Calculated properties

## SnSi3 (P-4m2), -1% biaxial strain in the (110) plane
DFT (PBE) results
mean atomic volume: 23.6 Å^3/atom

## InGaAl2P4 (Pm), ordering with Pm symmetry, 46% of pairs unlike
DFT (LDA) results
mean atomic volume: 21.1 Å^3/atom

## Zn4GeSiO8 (I-4)
DFT (PBEsol) results
mean atomic volume: 11.7 Å^3/atom

## 8H-zinc sulphide
DFT (PBEsol) results
mean atomic volume: 19.2 Å^3/atom
expt.: volume 19.71 Å³/atom (8-layer polytype, diffraction)

## β-tin(II) sulfide
DFT (PBEsol) results
mean atomic volume: 23.0 Å^3/atom
expt.: SnS (Pnma): volume 24.31 Å³/atom (diffraction)

## K3Re2OBr10 (I4/mmm), -3% [001] uniaxial strain
DFT (PBEsol) results
mean atomic volume: 30.0 Å^3/atom

## Mo4S7Se (Cm), +0.5% uniaxial strain along [010]
PBE+D3(BJ) results
mean atomic volume: 17.6 Å^3/atom

## K3NaTe2O6 (P-3), -2.4% biaxial strain in the (0001) plane
MACE-MPA-0 (machine-learned potential) results
mean atomic volume: 18.4 Å^3/atom